DFT results

Q: What does PET-OMat-S (machine-learned potential) give for W₂PtGa₅ [P4/mmm]?
A: The atomic volume is 16 A^3/atom.

Q: What does MACE-MPA-0 (machine-learned potential) give for FeGe₂SeTe₂ [P3m1] (remark: not the ground state)?
A: The atomic volume is 24 A^3/atom.

Q: What does DFT (PBEsol) give for MoRe₆Co [P6̄m2] (+3% biaxial strain in the (11-20) plane) (remark: doubtful: the average over energy may be far from the value at the Fermi level itself, and can even change the other way)?
A: The density of states within about 0.2 eV of the Fermi energy is 0.928 states/eV per atom.

Q: What does MACE-MPA-0 (machine-learned potential) give for SnHfSi₂O₈ [Pmmm] (remark: without LO-TO splitting)?
A: The highest-frequency Γ mode without LO–TO splitting is 894 cm⁻¹.

Q: What does DFT (PBEsol) give for La2ScFeO6 [P4/mmm] (on the lattice of La2ScAlO6) (remark: doubtful)?
A: The spin polarisation near the Fermi level is -78.47 % and the maximum site-projected spin moment is 2.097 Bohr magnetons.

Task: estimate the WC result for W₃TaO₈ [P2/m].
Answer: density of states within about 0.4 eV of the Fermi energy 0.386 states/eV per atom

Q: What does HSE06@PBE give for cubic CsPbBr3 [Pm-3m]?
A: The calculated smallest valence-to-conduction band gap at the same k-point is 2.141 eV.

Task: estimate the r2SCAN meta-GGA result for Mo₂Ta₃N₅ [R3̄m] (at 20 GPa).
Answer: atomic volume 10 A^3/atom

Q: What does DFT (PBEsol) give for HfZrCN [R3m]?
A: The density of states within about 0.2 eV of the Fermi energy is 0.239 states/eV per atom and the Fermi velocity averaged over the Fermi surface is 8.575 10⁵ m/s.

Q: What does PET-OMAD-S (machine-learned potential) give for VTiCN [P4/mmm] (+1% uniaxial strain along [001])?
A: The atomic volume is 9 A^3/atom.

Task: estimate the DFT (PBEsol) result for RuCo₃GeSi₃ [R3] (+1.5% biaxial strain in the (0001) plane).
Answer: magnetization M 0.1 Bohr magnetons per atom

Q: What does PET-MAD-S 1.6+D3(BJ) (machine-learned potential) give for GaAl₂As₃ [P3m1] (+2.4% biaxial strain in the (0001) plane)?
A: The atomic volume is 23 A^3/atom.

Task: estimate the MACE-MPA-0 (machine-learned potential) result for W₃MnCo₄P₄ [Pm] (-1.6% biaxial strain in the (010) plane).
Answer: atomic volume 12 A^3/atom

Task: estimate the PW91 result for V₂O₅ [Pbam] (at 10 GPa).
Answer: direction-averaged hole mass mh (harmonic mean) 1.133 m_e

Q: What does DFT (PBE) give for Re₂CoGa [Fm3̄m] (remark: doubtful)?
A: The Fermi velocity averaged over the Fermi surface is 2.342 10⁵ m/s.

In the lab, unstrained BaTiO3 (P4mm) shows a volume of 12.86 Å³/atom (diffraction).
Task: estimate the DFT-LDA result for tetragonal BaTiO₃ (+1% uniaxial strain along [100]).
Answer: atomic volume 12 A^3/atom